DFT results

## Hf$_2$TeSe [#7]
N12-SX results
volume per atom: 21.2 Å³/atom

## PdPt$_2$Sb$_2$ [#166]
HISS results
D(E) averaged from about 0.2 eV below to about 0.2 eV above E$_F$: 0.306 states/eV per atom

## orthorhombic copper germanium selenide [#44]
r²SCAN results
lattice constant a: 3.986 Å
lattice parameter b: 11.72 Å
lattice parameter c: 5.539 Å
theoretical density: 5.602 g/cc
nearest-neighbor distance averaged over all atoms: 2.386 Å
measured: a = 5.589, c = 5.485 Å (298 K, on the paper's own axes), density = 5.57 g/cm³

## LaOsSi$_3$ [#107]
HSE06 results
remark: without LO-TO splitting
highest-frequency Γ mode without LO–TO splitting: 405 cm-1

## SiGe [P-6m2], +2.4% shear strain between [0001] and [11-20]
GFN1-xTB (tight binding) results
remark: without LO-TO splitting
highest-frequency Γ mode without LO–TO splitting: 371 cm-1
measured: Si0.5Ge0.5 (diamond-type random alloy, Fd-3m): highest zone-centre phonon = 490 cm⁻¹ (film, 300 K, Raman scattering)

## cubic gallium nitride
r²SCAN results
Γ-point frequency of the computational cell's topmost phonon branch: 686.4 cm-1

## TaIrSi [#216], -2.25% biaxial strain in the (001) plane
PET-MAD-S 1.6 (machine-learned potential) results
volume per atom: 17.1 Å³/atom
measured: unstrained TaIrSi (Pnma): volume = 14.64 Å³/atom (diffraction)

## Cd$_4$STe$_3$ [#160]
B1WC results
calculated direct gap E$_g$,dir: 1.015 eV

## AlBN2 [R3m], -0.8% uniaxial strain along [0001]
r²SCAN results
energy relative to the unstrained structure: 1.176 meV atom⁻¹
uniaxial tensile stress (negative in compression): -5.437 GPa

## elpasolite K$_2$LiScF$_6$ [#225]
optPBE-vdW results
volume per atom: 13.9 Å³/atom

## BeCuSb [#166]
PET-OMAD-S (machine-learned potential) results
c$_{11}$: 81.16 GPa
c$_{12}$: 95.53 GPa
c$_{13}$: 8.71 GPa
c$_{33}$: 76.93 GPa
c$_{44}$: 6.76 GPa

## ScTiCu$_4$In$_2$ [#123]
LDA results
volume per atom: 14.6 Å³/atom